Computed values

| compound | space group | system | theory | remark | volume [Å³/atom] | experimental value |
|---|---|---|---|---|---|---|
| CrIr2 | C2/m, #12 | - | HISS | - | 12.9 | - |
| Mo2RuNiSi2 | F-43m, #216 | - | DFT-r2SCAN | - | 15.3 | - |
| MnCo2Ga3 | P4/mmm, #123 | - | HSEsol | doubtful: the run may have ended in a false, metastable or unconverged electronic or spin state | 12.3 | - |
| Ca2MnI6 | P-31m | at 1 GPa | DFT (LDA) | - | 33.4 | - |
| C14H14N4O4 | P-1, #2 | at a pressure of 4 GPa | HSE06+D3(BJ) | - | 7.9 | C14H14N4O4 (P-1) at ambient pressure: volume = 9.93 Å³/atom (298 K, diffraction) |
| Pb3ZrTi2O9 | Pm, #6 | - | MACE-MPA-0 (machine-learned potential) | - | 14.8 | - |
| Ti3NbCoAl5 | P4mm, #99 | - | DFT-r2SCAN | - | 15.2 | - |
| TiNbRh6In4 | Cmmm, #65 | - | DFT-r2SCAN | - | 16.3 | - |
| SiTe2 | I4/mcm | - | MACE-MPA-0 (machine-learned potential) | - | 26.3 | - |
| Ti4NbMoNi2 | P4/mmm, #123 | - | SevenNet-l3i5 (machine-learned potential) | - | 15.2 | - |
| NaSnCl3 (sodium tin trichloride) | Pm, #6 | - | SCAN | - | 32.0 | - |
| Co4AgRu5 | P4/mmm, #123 | - | PET-OMat-S (machine-learned potential) | - | 12.9 | - |
| Ag3BiO6 | Cmmm, #65 | - | DFT-PBEsol | - | 13.3 | - |
| Au5GaP | P4/mmm, #123 | - | HSEsol | - | 17.2 | - |
| C5H10N2O5 | C2/c, #15 | - | PET-OMAD-S+D3(BJ) (machine-learned potential) | - | 8.4 | volume = 8.90 Å³/atom (150 K, diffraction) |
| rhombohedral sulfur | - | biaxial ε_∥ = -2.25%, (11-20) plane | rev-vdW-DF2 | - | 21.9 | unstrained S (R-3): volume = 24.10 Å³/atom (diffraction) |
| WNb2Co | R-3m, #166 | - | PET-OMat-S (machine-learned potential) | - | 16.1 | - |
| fluorite-type SiO2 | Fm-3m | - | SevenNet-l3i5+D3(BJ) (machine-learned potential) | - | 7.9 | SiO2 (P3221): volume = 12.55 Å³/atom (diffraction) |
| Zr3NiGe2Si2 | Pmm2, #25 | at a pressure of 20 GPa | DFT-PBEsol | - | 14.8 | - |
| HfFeAuSi2 | I-4m2, #119 | - | DFT-HSE06 | - | 14.7 | - |
| KAg3ZrSe2S2 | Cmm2 | +3% biaxial strain in the (001) plane | DFT-PBEsol | - | 27.5 | - |
| Ba2AuCuBi2 | P-6m2, #187 | at a pressure of 6 GPa | DFT-r2SCAN | - | 28.6 | - |
| Zr2AgNiCu2In2 | P-4m2, #115 | - | DFT-r2SCAN | - | 16.8 | - |
| ZrNb2Si2C5 | P3m1, #156 | P3m1 ordering, 20% unlike pairs | PET-OMat-S (machine-learned potential) | - | 13.2 | - |
| HgVF6 | R-3 | - | PET-OMat-S (machine-learned potential) | - | 15.7 | - |
| Ba3NbFe2S9 | P-3m1, #164 | at a pressure of 0.5 GPa | DFT-HSE06 | - | 22.4 | - |
| Mg5Zr4 | I4/mmm, #139 | biaxial ε_∥ = -1%, (110) plane | EAM (force field) | - | 21.8 | - |
| C15 ZrFe2 | Fd-3m, #227 | biaxial ε_∥ = -1%, (001) plane | SevenNet-0 (machine-learned potential) | - | 14.5 | unstrained ZrFe2 (Fd-3m): volume = 14.83 Å³/atom (diffraction) |
| Zr3Ir2RhAl3 | P-62m | - | OFR2 | - | 17.0 | - |
| MnAl (manganese aluminum) | Imma, #74 | spin-polarized, FM | DFT-PBEsol | - | 12.3 | - |
| scheelite-type SrZnF4 | - | biaxial ε_∥ = +1%, (100) plane | DFT-r2SCAN | - | 14.5 | unstrained SrZnF4 (I41/a): volume = 14.42 Å³/atom (diffraction) |
| MgZn2Te3 | Imm2, #44 | - | PET-MAD-S 1.6 (machine-learned potential) | - | 30.2 | - |